corundum-type Mg4Ta2O9 (-2.4% equibiaxial strain in (11-20)) was studied in HSE06@PBE, where its calculated smallest direct gap equals 5.964 eV.
Within SCAN, CaPbHf2O6 [Pmm2] is found to have a calculated smallest direct gap of 3.630 eV.
Within rev-vdW-DF2, ZrSn2S3Se3 [Cm] is found to have a calculated smallest direct gap of 0.532 eV.
Na2TaNbO6 [Fm-3m] (at 12 GPa) was studied in rev-vdW-DF2, where its calculated smallest direct gap equals 2.016 eV.
Within PBE0+D3(BJ), Ba2ZrTiO6 [Fm-3m] (uniaxially strained by +1.5% along [110], zero transverse strain) is found to have a calculated smallest direct gap of 4.575 eV.
KTaO3 [Amm2] was studied in GW (G0W0@LDA), where its calculated smallest direct gap equals 4.372 eV. In the lab, KTaO3 (Pm-3m) shows a smallest direct gap of 4.35 eV (single crystal, spectroscopic ellipsometry).
TlSnF3 [Pm-3m] was studied in HSE06@PBE, where its calculated smallest direct gap equals 2.213 eV.
In2SeS [P3m1] was studied in PBEsol+D3, where its calculated smallest direct gap equals 0.349 eV.